compound, symmetry, case, functional, remark, result, measured
Be1 Mg1 Mn2 Te4, Cm, uniaxial [010] strain of +4.5%, r2SCAN, -, calculated E_g 1.96 eV, -
ordered InAs0.5Sb0.5, Aem2, -, r2SCAN, -, "mass per unit volume 5.578 g/cm³; mean nearest-neighbour (NN) spacing 2.696 Å; lattice parameter along the a axis 8.976 Å; cell length b 8.954 Å; c-axis lattice parameter 12.63 Å; ⟨d_NN⟩ (In site, 4-fold coordination) 2.744 Å", -
Co1 Ni4, I4/mmm, using the RhNi4 cell parameters, HSE12s, -, net magnetization 1.13 Bohr magnetons per atom, -
Nb3 Si2 Sn2 V1, P-6m2, -, r2SCAN, doubtful, density of states N(E) averaged over approximately E_F ± 0.4 eV 0.415 states/eV per atom, -
Cl8 K1 Na1 Tl2, I-4, "under uniaxial strain of -3% in the [100] direction, other dimensions fixed", PBEsol, -, strain-induced change in total energy 2.610 meV per atom; σ_uniaxial (tensile > 0) -0.869 GPa, -
N, Cmcm, 3 GPa, r2SCAN+D3(BJ), -, V/N 14.8 Å³ per atom, -
Al5 Fe4 Pd1, P4/mmm, -, MACE-MPA-0 (machine-learned potential), -, ΔH_f -0.45 eV/atom, -
Ba2 Se2 Te1, I4/mmm, -, HSE06, -, lattice parameter along the a axis 4.553 Å; c-axis lattice parameter 16.74 Å; mass per unit volume 5.361 g/cm³; mean nearest-neighbour (NN) spacing 3.007 Å, -
Br2 H1 K1, R-3m, -, PBEsol, -, bulk modulus B_0 10 GPa, -
In6 Pt1 Rh2, P-3m1, -, HSE06, doubtful: it includes the strain energy of another functional's geometry, ΔH_f -0.38 eV/atom, -
sillimanite (Al2SiO5), -, -, PBEsol, -, V/N 10.5 Å³ per atom, "volume = 10.38 Å³/atom (298 K, diffraction)"
Cu7 Rh1, Fm-3m, +2% (001) biaxial strain, HSE06, -, density of states N(E) averaged over approximately E_F ± 0.2 eV 0.310 states/eV per atom; strain-induced change in total energy 2.820 meV per atom; mean in-plane stress σ_∥ (positive = tensile) 1.915 GPa, -
CsCl-type CdO, -, -, PET-OMAD-S (machine-learned potential), -, V/N 12.0 Å³ per atom, CdO (Fm-3m): volume = 12.94 Å³/atom (diffraction)
Cs3 Nb1 O2 S2, Imm2, -, PBEsol, -, ΔH_f -1.76 eV/atom, -
C6H6N2O2Te, P-1, -2% (001) biaxial strain, r2SCAN+rVV10+SOC, -, calculated E_g 2.29 eV, -
C6 Cl2 N2 S4, P21/c, 8 GPa, r2SCAN+D3(BJ), -, lowest optical phonon frequency at Γ (imaginary shown as negative) 46.14 cm-1, -